Calculated properties

With r2SCAN, we obtain for AuPb<sub>2</sub>I<sub>7</sub> (P-1) a cell volume per atom of 41.0 A^3/atom.

Calculations on L12 Ni<sub>3</sub>Mn (Pm-3m) with TM yield a cell volume per atom of 11.0 A^3/atom. Experimentally, Ni3Mn (Pm-3m) has a volume of 11.60 Å³/atom (diffraction).

With r2SCAN+rVV10, we obtain for Y2MnV3Al4C2 (Fmmm) (remark: not the ground state) a magnetic moment of 0.33 μB per atom.

With r2SCAN, we obtain for wurtzite AlAs (uniaxial strain ε = -2.4% along [0001]) a computed band gap E<sub>g</sub> of 1.94 eV. Measurements on unstrained AlAs (F-43m) find a band gap of 2.16 eV (approximate).

With PBEsol, we obtain for As2Te2Se (Immm) a Debye temperature from elastic constants of 201.6 K.

With HSEsol, we obtain for Al<sub>3</sub>Pt<sub>2</sub> (I4/mmm) a lowest zone-centre optic mode frequency (negative when imaginary) of 80.85 1/cm.

Calculations on Ti2N (R-3m) (on the lattice of Hf2N) with OFR2 yield an average DOS within approximately ±0.2 eV of the Fermi level of 0.953 states/eV per atom and an average v<sub>F</sub> of 2.593 10⁵ m/s.

Calculations on AlInSi<sub>2</sub> (P4/mmm) with WC yield an average DOS within approximately ±0.2 eV of the Fermi level of 0.447 states/eV per atom and an average v<sub>F</sub> of 9.585 10⁵ m/s.